Computed values

| Crystal | Space group | Method | Remark | Result | observed |
|---|---|---|---|---|---|
| monoclinic Bi₂Mo₂O₉ | P2₁/c, monoclinic | r²SCANh | - | unit-cell parameter a 11.863 Å; b lattice parameter 10.813 Å; c 16.827 Å; ∠(a, c) 134.61 deg | - |
| α-AlH₃ | - | r²SCAN+D4 | - | unit-cell parameter a 4.396 Å; c 11.736 Å | a = 4.449, c = 11.804 Å (powder) |
| γ-N₄Si₃ | Fd3̄m, cubic | OFR2 | - | unit-cell parameter a 7.762 Å | a = 7.734 Å (γ (cubic spinel), synchrotron radiation) |
| beta-GaS | - | r²SCAN+rVV10 | - | unit-cell parameter a 3.579 Å; c 15.565 Å | a = 3.587, c = 15.492 Å (hexagonal) |
| monticellite (CaMgO₄Si) | - | HSEsol | - | unit-cell parameter a 11.027 Å; b lattice parameter 6.315 Å; c 4.785 Å | a = 11.105, b = 6.381, c = 4.821 Å (diffraction, on the paper's own axes) |
| orthorhombic B₂CsNbO₆ | Pmn2₁, orthorhombic | revTPSS | - | unit-cell parameter a 7.617 Å; b lattice parameter 4.024 Å; c 9.833 Å | a = 7.527, b = 3.988, c = 9.717 Å (diffraction, on the paper's own axes) |
| BaAg2SnS4 | I222 | PBE+D3 | - | unit-cell parameter a 6.835 Å; b lattice parameter 7.131 Å; c 8.041 Å | a = 6.854, b = 7.127, c = 8.117 Å (diffraction, on the paper's own axes) |
| monoclinic Ca₃O₆W | P2₁/c, monoclinic | AM05 | - | unit-cell parameter a 5.512 Å; b lattice parameter 5.800 Å; c 9.681 Å; ∠(a, c) 124.47 deg | a = 5.54, b = 5.79 Å (powder XRD, on the paper's own axes) |
| triclinic Ag₂KS₃Sb | P1̄, triclinic | revPBE+D3 | - | unit-cell parameter a 6.600 Å; b lattice parameter 9.320 Å; c 10.682 Å; angle between the b and c axes 89.61 deg; ∠(a, c) 93.39 deg; interaxial angle gamma 91.43 deg | - |
| monoclinic GeP | - | HSE06+D3 | - | unit-cell parameter a 14.381 Å; b lattice parameter 3.634 Å; c 8.914 Å; ∠(a, c) 97.73 deg | a = 15.14, b = 3.638, c = 9.19 Å (on the paper's own axes) |
| B2 AlRh | - | HSE06+D3 | - | unit-cell parameter a 2.929 Å | a = 2.98 Å (CsCl type) |
| orthorhombic Cs₃Cu₂I₅ | Pnma, orthorhombic | vdW-DF2 | - | unit-cell parameter a 10.551 Å; b lattice parameter 12.029 Å; c 14.670 Å | a = 10.174, b = 11.653, c = 14.362 Å (diffraction, on the paper's own axes) |
| A15 AuZr₃ | Pm3̄n, cubic | r²SCAN+rVV10 | - | unit-cell parameter a 5.488 Å | a = 5.482 Å (A15) |
| tetragonal I₄STl₆ | P4/mnc, tetragonal | revPBE+D3 | - | unit-cell parameter a 9.185 Å; c 9.654 Å | a = 9.176, c = 9.588 Å (293 K, diffraction) |
| NbCo3 | P63mc | B3LYP | - | unit-cell parameter a 4.825 Å; c 15.816 Å | - |
| A15 AlMo₃ | Pm3̄n, cubic | B3LYP | - | unit-cell parameter a 4.969 Å | a = 4.95 Å (A15) |
| Tl3TaS4 | I-43m | optB88-vdW | - | unit-cell parameter a 7.734 Å | a = 7.67 Å (diffraction) |
| B1 LaSe | - | r²SCAN+D3 | - | unit-cell parameter a 6.074 Å | a = 6.063 Å (X-ray diffraction) |
| monoclinic I₆TeTl₂ | P2₁/c, monoclinic | RPBE | it relaxed far from the starting structure | unit-cell parameter a 8.420 Å; b lattice parameter 9.801 Å; c 15.095 Å; ∠(a, c) 124.40 deg | a = 7.765, b = 8.174, c = 13.756 Å (X-ray powder diffraction, on the paper's own axes) |
| orthorhombic GaGd₄S₉Sb | Aea2, orthorhombic | LDA | - | unit-cell parameter a 13.317 Å; b lattice parameter 13.562 Å; c 13.846 Å | a = 13.573, b = 13.896, c = 14.098 Å (293 K, diffraction, on the paper's own axes) |
| γ-InSe | R3m | HSEsol | - | unit-cell parameter a 3.995 Å; c 25.500 Å | a = 4 Å (rhombohedral, X-ray diffraction) |
| ThCr2Si2-type As₂LaPd₂ | - | SCAN | - | unit-cell parameter a 4.319 Å; c 10.367 Å | - |
| tetragonal Ge₃V₅ | I4/mcm, tetragonal | r²SCAN | - | unit-cell parameter a 9.589 Å; c 4.825 Å | a = 9.566, c = 4.841 Å (polycrystal, powder X-ray diffraction) |
| cubic Cu₂Mg | Fd3̄m, cubic | revTPSS | - | unit-cell parameter a 6.943 Å | a = 7.04 Å (Cu2Mg type (C15)) |
| BaLa2In2S7 | Pbam | HSEsol | - | unit-cell parameter a 11.506 Å; b lattice parameter 12.310 Å; c 4.041 Å | - |
| alpha-SrSiO3 | C2/c | BLYP | - | unit-cell parameter a 12.587 Å; b lattice parameter 7.295 Å; c 11.070 Å; ∠(a, c) 111.64 deg | a = 12.305, b = 7.129, c = 10.861 Å (single crystal, single-crystal diffraction, on the paper's own axes) |
| antifluorite Mg2Ge | Fm-3m | r²SCAN | - | unit-cell parameter a 6.367 Å | a = 6.38 Å (antifluorite, 298 K) |
| α-MgH2 | P42/mnm | optB86b-vdW | - | unit-cell parameter a 4.505 Å; c 3.008 Å | a = 4.517, c = 3.02 Å (tetragonal) |
| beta-CN₂Sr | R3̄m, rhombohedral | BLYP | - | unit-cell parameter a 4.044 Å; c 15.286 Å | a = 3.973, c = 15.028 Å (293 K, diffraction) |
| monoclinic F₅Mo | C2/m, monoclinic | PBE+U | it relaxed far from the starting structure | unit-cell parameter a 10.442 Å; b lattice parameter 14.878 Å; c 6.117 Å; ∠(a, c) 87.44 deg | a = 9.472, b = 14.12, c = 5.086 Å (single crystal, 100 K, single-crystal XRD, on the paper's own axes) |
| yellow-phase CsSnI3 | Pnma | revPBE | - | unit-cell parameter a 11.584 Å; b lattice parameter 4.914 Å; c 18.377 Å | a = 10.35, b = 4.763, c = 17.684 Å (300 K, diffraction, on the paper's own axes) |
| FeSi-type OsSi | - | vdW-DF2 | - | unit-cell parameter a 4.936 Å | a = 4.731 Å (powder diffraction) |